Computed values

Task: estimate the HSE06 result for In₆P₅Sb (space group #21) (on the lattice of In6P5As).
Answer: calculated smallest direct gap 1.118 eV
As measured, In6P5Sb (alloy, F-43m) has a band gap of 1.03 eV (film, 10 K, fit to optical absorption spectrum).

Task: estimate the r2SCAN result for MoFe₄ (space group #87) (remark: doubtful).
Answer: lowest optical phonon at the zone centre (negative if imaginary) 191.4 cm⁻¹

Q: What does AM05 give for GaAl₂P₃ (space group #44)?
A: The calculated band gap is 1.53 eV.

Task: estimate the HSE06 result for In₂MnMgF₆ (space group #225).
Answer: net magnetic moment 0.50 μB per atom

Q: What does DD-RSH-CAM give for ScInSe₃ (space group #11)?
A: The calculated smallest direct gap is 2.345 eV.

Task: estimate the r2SCAN result for Ag₂CdGeS₄ (space group #82) (on the lattice of Ag2ZnGeS4).
Answer: calculated band gap 1.43 eV
When unstrained Ag2CdGeS4 (orthorhombic) is measured, the band gap is 2.32 eV.

Task: estimate the rev-vdW-DF2 result for Mo₂S₃Se (space group #156).
Answer: lattice constant a 3.202 Å, lattice constant c 12.53 Å, density 5.478 g/cm³ and mean distance to the nearest neighbour 2.433 Å

Task: estimate the HSE06 result for β-BaZrP₂O₈.
Answer: volume 15.3 Å³ per atom

Task: estimate the WC result for PdCuSb₂ (space group #164).
Answer: formation energy -0.18 eV per atom

Task: estimate the HSE06+D3 result for Ga₂TeSe (space group #160) (+1.5% biaxial strain in the (0001) plane).
Answer: calculated band gap 1.03 eV
When GaTe0.5Se0.5 (alloy, monoclinic, C2/m) is measured, the band gap is 1.8 eV (nanostructure, photoluminescence).

Q: What does PET-MAD-S 1.6 (machine-learned potential) give for Rb2Ca2AsSb (space group P4mm)?
A: The formation energy is -1.02 eV per atom.

Q: What does MVS give for CuMg₂GaS₄ (space group #82)?
A: The mean electron effective mass is 0.28 electron masses.

Task: estimate the WC result for Ta₃Ru (space group #223) (on the lattice of Mo3Ru).
Answer: density of states within about 0.2 eV of the Fermi level 0.598 states/eV per atom

Task: estimate the PET-OMat-S+D3(BJ) (machine-learned potential) result for Hf3ZrCl8 (space group R3m).
Answer: elastic constant C44 5.60 GPa, highest zone-centre vibration of the computed cell 318.2 cm⁻¹, energy of mixing from ZrCl2 and HfCl2 in the R3m structure 0.146 meV/atom and Poisson's ratio (Hill average) 0.227

Task: estimate the PBEsol result for CsCl-type MnPd (-2.4% biaxial strain in the (001) plane) (remark: not the ground state).
Answer: density of states within about 0.2 eV of the Fermi level 0.522 states/eV per atom, mean Fermi velocity 4.908 10⁵ m/s, spin polarisation near the Fermi level -51.98 %, largest spin moment on one atom 3.974 μB and mean in-plane stress, positive in tension 1.265 GPa
Experimentally, unstrained MnPd (P4/mmm) has an ordered moment of 4.4 μB (for Mn, neutron diffraction).

Q: What does LDA give for NaBaTi₂O₆ (space group #123)?
A: The volume is 11.8 Å³ per atom.